First-principles data

At the DFT-r2SCAN level, Ni7Ge (P-6m2) (+3.6% biaxial strain in the (0001) plane) (remark: doubtful) shows a volume of 11.3 Å³ per atom.
According to DFT-PBEsol, Mg2Ge (P-62m) has a volume of 19.8 Å³ per atom.
At the rev-vdW-DF2 level, Ga2TeS (R3m) (-1% uniaxial strain along [1-100]) shows a volume of 26.1 Å³ per atom.
According to DFT-r2SCAN, La4SbP2Te (P2/m) has a volume of 31.1 Å³ per atom.
According to rev-vdW-DF2, V2Pt3S4Se6 (P3m1) (+1.5% biaxial strain in the (0001) plane) has a volume of 19.9 Å³ per atom.
At the DFT (LDA) level, Ge3Sn2SeTe4 (Imm2) (+3% biaxial strain in the (001) plane) shows a volume of 28.0 Å³ per atom.
According to DFT-r2SCAN, RaBi2O6 (P-31m) has a volume of 18.2 Å³ per atom.
At the DFT-r2SCAN level, ZrTiS4 (C2/m) shows a volume of 22.2 Å³ per atom.
According to PET-MAD-S 1.6 (machine-learned potential), TiMoRu2 (P4/mmm) (-0.8% biaxial strain in the (100) plane) has a volume of 14.5 Å³ per atom.
According to DFT-PBEsol, CoNi (P-3m1) has a volume of 10.4 Å³ per atom.
According to SevenNet-0 (machine-learned potential), Ga2O3 (Pbcn) has a volume of 9.8 Å³ per atom. In experiments on Ga2O3 (C2/m), the volume is 10.44 Å³/atom (273 K, diffraction).
At the DFT (LDA) level, TaPd (P4/nmm) (-2% uniaxial strain along [100]) shows a volume of 15.6 Å³ per atom.